Simulation summary

Formula  Symmetry  Case  Theory  Remark  Result  lab value
BaSrSeSO8  P3m1  -  r²SCAN  -  largest normal-mode wavenumber at the simulation cell's Brillouin-zone center 1161 cm-1  -
Li3AgBr2  I4/mmm, tetragonal  -  r²SCAN  -  ΔH_f -1.1 eV per atom  -
ordered Mg0.5Hg0.25Zn0.25Te0.25Se0.75  Pmm2, orthorhombic  -  r²SCAN  -  mean high-frequency relative permittivity 6.263; direction-averaged n(0) 2.503  -
TaTiW4Mo2  P-4m2  -  PBEsol  -  D(E) averaged from about 0.2 eV below to about 0.2 eV above E_F 0.556 states/eV per atom; shear modulus (VRH average) 113.5 GPa; Hill-averaged Young's modulus 298.8 GPa; elastic stiffness c11 414.8 GPa; elastic stiffness c12 217.4 GPa; elastic stiffness c13 181.3 GPa  -
ordered In0.4Al0.6P0.2As0.8  I-4m2, tetragonal  at 2 GPa  r²SCAN  -  atomic volume 24 Å³ per atom  -
Ag2HgGeSe2Te2  Fmm2, orthorhombic  -3% uniaxial strain parallel to [100]  r2SCAN+D3(BJ)-ATM  -  atomic volume 29 Å³ per atom  -
CsSr2F5  I4/mmm, tetragonal  -  r2SCAN+rVV10+SOC  -  ΔH_f -3.8 eV per atom  -
ordered CoSn0.25Ge1.75  P-43m, cubic  -  HSE06  -  atomic volume 15 Å³ per atom  -
rock salt scandium monoselenide  Fm-3m, cubic  under biaxial strain of -1% in the (001) plane  HSE06  -  computed E_g 0.0 eV  -
BeCdO2  I-42d  at 12 GPa  PBEsol  without LO-TO splitting  highest-frequency Γ mode without LO–TO splitting 799 cm-1  -
LaCo2Ga5  Immm  -  SevenNet-l3i5 (machine-learned potential)  -  K_0 98 GPa  -
BeHgGe2P4  I-4  -  HSE06  -  elastic stiffness c13 59.07 GPa; elastic stiffness c33 139.0 GPa; elastic stiffness c44 68.85 GPa; Poisson's ratio from the Hill-averaged bulk and shear moduli 0.234; longitudinal sound speed in the polycrystalline material 5.598 km s⁻¹; isotropic aggregate V_S 3.300 km s⁻¹  -
ordered Na0.75Li0.25Cl  Imm2, orthorhombic  -  AM05  doubtful: it includes the strain energy of another functional's geometry  enthalpy of mixing ΔH_mix from the P63/mmc end members LiCl and NaCl 17.58 meV/atom  -
Ta2W3N5  P-6m2, hexagonal  -  PBEsol  -  elastic stiffness c33 755.4 GPa; elastic stiffness c44 161.1 GPa; Poisson's ratio from the Hill-averaged bulk and shear moduli 0.276; longitudinal sound speed in the polycrystalline material 6.436 km s⁻¹; isotropic aggregate V_S 3.580 km s⁻¹; Debye temperature from elastic constants 545.9 K  -
Co2Sn3Pb  Fmm2, orthorhombic  -  HSE06  doubtful: the cell and its end members may not have kept one structure  enthalpy of mixing ΔH_mix from the I4/mcm end members CoSn2 and CoPb2 22.39 meV/atom  -
ordered In0.2Ga0.8Sb  Imm2, orthorhombic  -  r²SCAN  -  ΔH_f -0.2 eV per atom  -
SrMg2N2  P-3m1, trigonal  under biaxial strain of -1% in the (0001) plane  AM05  -  total energy per atom referenced to zero strain 2.109 meV/atom; average in-plane normal stress (+ tensile, − compressive) -2.259 GPa  -
Cu5Sn2  P4/mmm  -  PBEsol  -  atomic volume 15 Å³ per atom  -
T′-lanthanum cuprate  -  under biaxial strain of -2.25% in the (100) plane  HISS  without LO-TO splitting  highest-frequency Γ mode without LO–TO splitting 534 cm-1  unstrained La2CuO4 (Cmce): highest zone-centre phonon = 684 cm⁻¹ (10 K, infrared reflectance with Kramers-Kronig analysis)
NiCuN  P4/nmm, tetragonal  at 12 GPa  HSE06  doubtful: it relaxed to a cell whose proportions differ from the given one's by over 8%; without LO-TO splitting  highest-frequency Γ mode without LO–TO splitting 606 cm-1  -
tungsten trioxide  P21/c, monoclinic  sheared by +1.2% between the [001] and [010] axes  HSE06  -  computed E_g 3.0 eV  unstrained WO3 (phase not stated): band gap = 2.7 eV (indirect, approximate)
ordered In2.5Ga0.5N2As  P1, triclinic  -  vdW-DF2  doubtful: it includes the strain energy of another functional's geometry  enthalpy of mixing ΔH_mix from the Imm2 end members In3N2As and Ga3N2As 16.97 meV/atom  -
HfFe4Pd  F-43m, cubic  sheared by +6.75% between the [110] and [001] axes  PBEsol+DMFT  -  computed E_g 0.0 eV  -
Ca2Pt3Ag  R-3m, rhombohedral  -  HSE06  -  atomic volume 19 Å³ per atom  -